Computed values

CaYTi₂O₆ (Pc, No. 7) by r²SCAN+U → volume 11.4 Å³/atom
NaCa₂Ni₂O₆ (C2/c, No. 15) by r²SCAN+U → volume 11.0 Å³/atom
Cs₂RbK₆P₃ (P3̄m1, No. 164) by LAK → volume 37.4 Å³/atom
fluorite-type MgF₂ by r2SCAN meta-GGA → volume 9.9 Å³/atom [experiment: MgF2 (P42/mnm): volume 10.88 Å³/atom (diffraction)]
Ca₃Pm₃Tl₂ON (R3m, No. 160) by r²SCAN+rVV10 → volume 23.5 Å³/atom
Ag2SiO3(O2) (I41/a) by r2SCAN meta-GGA → volume 13.1 Å³/atom
B₅C₃₆N₅ (P1, No. 1) by r2SCAN meta-GGA → volume 9.3 Å³/atom
Cu₅C₂S (P1, No. 1) by r2SCAN meta-GGA → volume 12.9 Å³/atom
Ca₃Ru (C2/m, No. 12) by r2SCAN meta-GGA → volume 34.4 Å³/atom
Li₂Zn₃P₂H₂ (P3̄m1, No. 164) by r2SCAN meta-GGA → volume 17.3 Å³/atom
HoMnPS (P2₁/c, No. 14) by r²SCAN+rVV10 → volume 19.3 Å³/atom
BaY₂SnSe₆ (C2/m, No. 12) by r2SCAN meta-GGA → volume 26.8 Å³/atom
ZnGaAlO₄ (Imma, No. 74) by r2SCAN meta-GGA → volume 9.9 Å³/atom
Th₂Se₃ (P4₂/nmc, No. 137) by r2SCAN meta-GGA → volume 27.4 Å³/atom
Lu2SnO4 (C2/c) by r²SCAN+rVV10 → volume 15.2 Å³/atom
ZrSeF2 (P-1) by r²SCAN+rVV10 → volume 17.1 Å³/atom
Ba2SrGe2 (R-3) by r2SCAN meta-GGA → volume 36.7 Å³/atom
MgMn4Ge3 (Pnma) by r2SCAN meta-GGA → volume 16.0 Å³/atom
Ag2ZnIn (Pmmn) by r²SCAN+rVV10 → volume 17.4 Å³/atom
Ba₆Ni₃O₁₀ (Imm2, No. 44) by r2SCAN meta-GGA → volume 16.1 Å³/atom
Mn2VO5 (C2/c) by r2SCAN meta-GGA → volume 12.2 Å³/atom
YHfGe₂N₅ (Pmc2₁, No. 26) by r2SCAN meta-GGA → volume 12.9 Å³/atom
Ta₃B (P4₂/n, No. 86) by r2SCAN meta-GGA → volume 14.8 Å³/atom
BiRu2O5 (P4/mmm) by r²SCAN+rVV10 → volume 12.0 Å³/atom